Hg3SeTe2 (P63mc) by GGA-PBEsol (remark: without LO-TO splitting) => top zone-centre optical mode 162 cm^-1
Pt-Ag-Cu compound PtAgCu3 (R3m) by MACE-MPA-0 (machine-learned potential) (remark: without LO-TO splitting) => top zone-centre optical mode 231 cm^-1
GaAl3N3As (P3m1), (0001) biaxial strain, ε = -2.4% by HSE12s (remark: without LO-TO splitting) => top zone-centre optical mode 770 cm^-1
In2GaAsSb2 (P-4m2) by r²SCAN (remark: without LO-TO splitting) => top zone-centre optical mode 219 cm^-1
Ti-Pd-Zn compound TiPd5Zn (P4/mmm) by HSE06 (remark: without LO-TO splitting) => top zone-centre optical mode 244 cm^-1
Li2SrTiO4 (I-42m) by MACE-MPA-0 (machine-learned potential) (remark: without LO-TO splitting) => top zone-centre optical mode 681 cm^-1
Ti3C2N (P-3m1), uniaxially strained by +2.4% along [1-100], zero transverse strain by GGA-PBEsol (remark: without LO-TO splitting) => top zone-centre optical mode 679 cm^-1
chalcopyrite zinc tin arsenide (I-42d), (001) biaxial strain, ε = -1% by GGA-PBEsol (remark: without LO-TO splitting) => top zone-centre optical mode 244 cm^-1
GST124 (GeSb2Te4) (R3m), uniaxial [11-20] strain of +3% by rVV10 (remark: without LO-TO splitting) => top zone-centre optical mode 167 cm^-1; vs experiment: GeSb2Te4 (alloy, R-3m): highest zone-centre phonon = 172.5 cm⁻¹ (film, Raman scattering at 633 nm)
Ta5Pt (C2/m), -0.75% biaxial strain in the (100) plane by SevenNet-0 (machine-learned potential) (remark: without LO-TO splitting) => top zone-centre optical mode 133 cm^-1
Ti-Ru-Pt-Cu compound TiRuPtCu (Pmmm) by GGA-PBEsol (remark: without LO-TO splitting) => top zone-centre optical mode 242 cm^-1
Ag2SbGaO4 (P-3m1) by MACE-MPA-0 (machine-learned potential) (remark: without LO-TO splitting) => top zone-centre optical mode 576 cm^-1